Computed values

compound & symmetry & case & method & volume [Å³/atom] & experimental value \\
\hline
Cu₂AsBr & No. 160 & - & PBE+D3 & 21 & - \\
hafnium zirconium nickel silicide (HfZrNi$_2$Si$_4$) & #6 & - & GGA-PBE & 14 & - \\
rock-salt titanium(III) nitride & #225 & under 6 GPa pressure & PET-OMAD-S (machine-learned potential) & 9 & TiN (Fm-3m) at ambient pressure: volume 9.51 Å³/atom (diffraction) \\
CrVBi2 & P-3m1 & +0.8% biaxial strain in the (0001) plane & GGA-PBEsol & 22 & - \\
zirconium tungsten germanide (ZrWGe) & #156 & - & GGA-PBE & 19 & - \\
rubidium cesium platinum iodide (RbCsPtI$_6$) & #216 & - & GGA-PBEsol & 39 & - \\
barium strontium titanium oxide (Ba$_2$SrTi$_3$O$_9$) & #99 & - & SevenNet-0 (machine-learned potential) & 13 & - \\
zirconium titanium nitride (ZrTiN$_2$) & #166 & - & MACE-MPA-0 (machine-learned potential) & 11 & - \\
kesterite copper zinc tin sulphide & - & -1% biaxial strain parallel to (001) & CHGNet 0.3.0 (machine-learned potential) & 20 & unstrained Cu2ZnSnS4 (I-4): volume 20.02 Å³/atom (293 K, diffraction) \\
nickel digermanide & #164 & - & GGA-PBEsol & 15 & - \\
SiGe & Pmma & - & GFN1-xTB (tight binding) & 23 & - \\
Ca-Fe-Ga compound Ca$_3$Fe$_4$Ga$_4$ & #217 & - & GGA-PBE & 19 & - \\
SrZrO3 & Imma & - & GGA-PBEsol & 14 & SrZrO3 (Pnma): volume 13.79 Å³/atom (diffraction) \\
potassium copper chloride (KCuCl$_2$) & #123 & - & AM05 & 24 & - \\
Ti$_3$VC$_2$N$_2$ & #166 & uniaxially strained by -0.8% along [0001] & GFN1-xTB (tight binding) & 9 & - \\
Rb$_2$AgPO$_4$ & #11 & under 9 GPa pressure & PET-MAD-S 1.6 (machine-learned potential) & 14 & - \\